DFT results

## Au7Ge [Fm-3m]
PET-OMat-S (machine-learned potential) results
mean atomic volume: 18.1 Å3/atom

## trigonal Ag2InGaO4 [P-31m, no. 162]
DFT (r2SCAN) results
mean atomic volume: 13.3 Å3/atom

## tetragonal Pt5PbGe [P4/mmm, no. 123]
DFT-LDA results
mean atomic volume: 16.2 Å3/atom

## orthorhombic FeCdSi5 [Ama2, no. 40]
DFT (PBEsol) results
mean atomic volume: 15.2 Å3/atom

## triclinic C7H3ClN2O2 [P-1, no. 2], -1.6% uniaxial strain along [010]
r2SCAN+D3(BJ) results
mean atomic volume: 12.1 Å3/atom
experiment: unstrained C7H3ClN2O2 (P-1): volume = 12.91 Å³/atom (294 K, diffraction)

## tetragonal Y2AuPd3 [P4mm, no. 99]
DFT (PBEsol) results
mean atomic volume: 18.9 Å3/atom

## rhombohedral MgLa2MnO6 [R-3, no. 148]
r2SCAN+rVV10 results
mean atomic volume: 11.5 Å3/atom

## tetragonal FeCo3Zn4 [P4/mmm, no. 123], -1.5% biaxial strain in the (001) plane
DFT (PBEsol) results
mean atomic volume: 11.6 Å3/atom